DFT results

Calculations on monoclinic Ag2CdGeTe2Se2 (C2) (temperature: 300) with hybrid DFT (HSE06) yield a κ_ph at room temperature along the most thermally conductive direction, from the BTE at the HSE06 level of 1.01 W m⁻¹ K⁻¹, a mean lattice contribution to the thermal conductivity at room temperature with all elements monoisotopic (Boltzmann equation, HSE06) of 0.93 W m⁻¹ K⁻¹, a fractional four-phonon scattering rate Γ_4/Γ_tot of heat-carrying phonons at room temperature from the HSE06 Boltzmann transport equation (BTE) of 25.4 %, a HSE06 BTE mean free path Λ_50 at 50% thermal conductivity accumulation at room temperature of 46.4 nm, a κ_lat (a axis, 300 K, HSE06 BTE) of 0.83 W m⁻¹ K⁻¹ and a phononic thermal conductivity κ_ph parallel to the crystallographic b axis at room temperature from the BTE at the HSE06 level of 0.96 W m⁻¹ K⁻¹.
With DFT (r2SCAN), we obtain for a (112)-oriented surface of orthorhombic Ta2Ge (Pnma) an E_vac − E_F of 4.4 eV.
With DFT (r2SCAN), we obtain for orthorhombic Pd7Se4 (P2_12_12) a net magnetization of 0.0 μ_B/atom.
Calculations on Na2PdP (Cmcm) with DFT (r2SCAN) yield a plasma energy (minimum over polarisation directions) of 1.26 eV, an ω_p,mid/ω_p,max (principal values) of 0.76, a solar absorptance α_s (flat surface) of 66 %, a visible light transmittance of a film 10 nm thick of 65 %, a −Re(ε)/Im(ε) at a wavelength of 633 nm of 0.00 and a 633 nm reflectivity of 36 %.
With hybrid DFT (HSE06), we obtain for Y2Sc2Hg2O (I4/mmm) (remark: without scattering by electrons; metallic, and in good metals electrons carry most of the heat; the lattice part leaves out scattering by electrons, so may be too high) a κ_lat (a axis, 300 K, HSE06 BTE) of 8.63 W m⁻¹ K⁻¹, a phononic thermal conductivity κ_ph parallel to the crystallographic b axis at room temperature from the BTE at the HSE06 level of 8.63 W m⁻¹ K⁻¹, a lattice thermal cond. κ_latt ∥ c (T = 300 K, HSE06, Boltzmann eq.) of 4.06 W m⁻¹ K⁻¹, a mean lattice contribution to the thermal conductivity at room temperature with all elements monoisotopic (Boltzmann equation, HSE06) of 7.15 W m⁻¹ K⁻¹ and a κ_ph at room temperature along the most thermally conductive direction, from the BTE at the HSE06 level of 8.63 W m⁻¹ K⁻¹.
Calculations on CaNiSiN (P4/nmm) with DFT (r2SCAN) yield a volume of 14 A^3/atom.
With r2SCAN+rVV10, we obtain for tetragonal Dy5SnSe4 (I4/m) an α_V/3 at room temperature (r2SCAN, full QHA) of 12.0 ppm/°C, a fraction of the positive contribution to thermal expansion canceled by modes with negative Grüneisen parameters at room temperature (r2SCAN) of 0.00 % and an Eα² at room temperature (Young's modulus E, mean linear CTE α from dispersion-corrected r2SCAN) of 14.5 J/(m³ K²).
With r2SCAN+rVV10, we obtain for orthorhombic In5SnSb3Te (C222_1) a ΔE_f of -0.2 eV atom⁻¹.
With Boltzmann equation in r2SCAN+rVV10, we obtain for monoclinic MgHg2Te3 (Cc) a κ_L anisotropy (max/min) at room temperature from the r²SCAN phonon BTE of 1.20, a worst-direction phonon thermal conductivity k_ph at room temperature (Boltzmann transport, r2SCAN) of 0.40 W m⁻¹ K⁻¹, a mean relative spectral width of the phonon modes at room temperature from Boltzmann transport theory at the r²SCAN level of 7.62 % and an average lattice thermal conductivity at room temperature from the Boltzmann transport equation with r2SCAN of 0.44 W m⁻¹ K⁻¹.
Calculations on cubic LiAg2Al (Fm-3m) with r2SCAN, from the Fermi surface yield a mean free-carrier plasma frequency ω_pl of 8.57 eV.
With evGW0 from r2SCAN, we obtain for orthorhombic Ti3O3N2 (Cmcm) a minimum direct band gap (evGW0) of 3.18 eV.
Calculations on rhombohedral Sr3CaSi8 (R32) with DFT (r2SCAN) yield a bulk modulus of 65 GPa.
With DFT (PBEsol), we obtain for tetragonal Ti3Ge2 (P4/mbm) a ΔE_f of -0.7 eV atom⁻¹.
Calculations on orthorhombic Sr3Fe2O5 (Immm) with harmonic phonons in HSE06 (with PBEsol+U's Born charges) yield a HSE06 rms displacement of Sr along one axis at 298 K of 0.077 Å and a Sr phonon band center from HSE06 of 142 cm^-1.
With DFT (r2SCAN), we obtain for gallium phosphide a lattice thermal conductivity κ_a at room temperature from r2SCAN BTE calculations of 102.30 W m⁻¹ K⁻¹, a κ_ph(300 K) parallel to b from the Peierls–Boltzmann equation at the r²SCAN level of 102.30 W m⁻¹ K⁻¹, a lattice thermal conductivity along [001] at room temperature obtained by solving the BTE with r2SCAN force constants of 102.30 W m⁻¹ K⁻¹, a Λ_50 at room temperature (phonon BTE, r2SCAN) of 728.6 nm, a r2SCAN-BTE orientationally averaged lattice thermal conductivity at room temperature in the isotopically pure limit of 113.26 W m⁻¹ K⁻¹ and a relative weight of four-phonon processes in the scattering of heat-conducting phonons at room temperature (r2SCAN Boltzmann transport) of 14.7 %. In the lab, it shows a thermal conductivity of 100 W/(m K) (300 K) and a thermal conductivity of 77 W/(m K) (zincblende, 298 K).
Calculations on a (210)-oriented surface of orthorhombic BaCu2Se2 (Pnma) with DFT (r2SCAN) yield a surface energy of 0.5 J m⁻².